First-principles data

Compound & Symmetry & Theory & Remark & Result & expt. \\
\hline
Ni$_{2}$CaLiN$_{2}$ & P$\bar{4}$m2 & r²SCAN & - & formation energy -0.48 eV/atom & - \\
K$_2$TlCl$_3$ & P4/mmm, no. 123 & r2SCAN+rVV10 & - & lowest optical vibration at Γ 26 cm⁻¹; highest vibration at Γ, with the longitudinal shift 206 cm⁻¹ & - \\
SrIr$_2$Ga$_2$ & I4/mmm, no. 139 & r²SCAN & - & calculated band gap 0.00 eV & - \\
TiPd$_3$Cd$_2$H & P4/mmm, no. 123 & PBEsol & - & formation energy -0.47 eV/atom & - \\
LiHg$_2$InTe$_4$ & I-42m, no. 121 & r2SCAN+rVV10, harmonic & - & lowest optical phonon at Γ (negative if imaginary) by r2SCAN 23 cm⁻¹; highest phonon at Γ without the LO shift by r2SCAN 325 cm⁻¹; lowest phonon among the waves that double the cell (negative if imaginary) by r2SCAN 14 cm⁻¹; most imaginary phonon (negative, or 0 if there is none) by r2SCAN 0 cm⁻¹; top of the phonon spectrum by r2SCAN 329 cm⁻¹; mean phonon frequency by r2SCAN 119 cm⁻¹ & - \\
HgXe$_3$ & P6$_3$/mmc, no. 194 & r2SCAN+D4 & - & density-of-states mass of the electrons 4.57 mₑ; electrons' least distance to the next band, among the states near their edge 0.00 eV; electron mass in the lightest direction 0.34 mₑ; electrons' distance to the next band at their edge 0.02 eV; density-of-states mass of the holes 10.30 mₑ; holes' least distance to the next band, among the states near their edge 0.00 eV & - \\
KAsF6 & P3m1 & r2SCAN+rVV10 & - & density 3.10 g/cm³; energy above competing phases 27 meV/atom & - \\
PtCu$_4$Al$_2$ & C2/m, no. 12 & r2SCAN, from the optical spectrum & - & plasma energy of the free electrons 6.99 eV & - \\
CaPdSn$_2$ & Cmcm, no. 63 & r²SCAN & - & width of the hyperbolic range of photon energy 0.00 eV; chroma C* 1; lightness L* 77; redness a* -1; yellowness b* -1; least plasma energy over polarisations 4.50 eV & - \\
BaSi$_2$ & R-3m, no. 166 & PBEsol & - & mean linear thermal expansion at 300 K in the full quasi-harmonic approximation by PBEsol 6.4 10⁻⁶/K; share of the other modes' expansion at 300 K that stiffening modes cancel, by PBEsol 17 % & BaSi2 (Pnma): linear thermal expansion coefficient = 8.4 10⁻⁶/K (300 to 1373 K) \\
Ti$_4$CCl$_4$ & P-3m1, no. 164 & optB86b-vdW & - & net magnetic moment 0.00 μB/atom & - \\
scheelite-type LuPO$_4$ & - & HSE06 & - & calculated band gap 7.86 eV & LuPO4 (I41/amd): optical gap = 8.6 eV (host exciton creation energy) \\
K$_3$Au$_3$P$_2$ & R-3m, no. 166 & HSE06 & - & calculated least direct gap 1.71 eV & - \\
LuBi$_2$O$_4$Cl & P4/mmm, no. 123 & HSE06 & - & static dielectric constant 24.6 & - \\
KAgMg$_2$F$_6$ & P4/mmm, no. 123 & r2SCAN with independent particles and HSE06's gap, where absorption reaches 1 per μm & by direct transitions alone, 0.84 eV above the indirect gap & photon energy at which absorption reaches 1 per μm 6.14 eV & - \\
NaAlI$_4$ & P2$_1$2$_1$2$_1$, no. 19 & r2SCAN+rVV10 & - & density 3.98 g/cm³; energy above competing phases 12 meV/atom; cohesive energy 2.78 eV/atom & - \\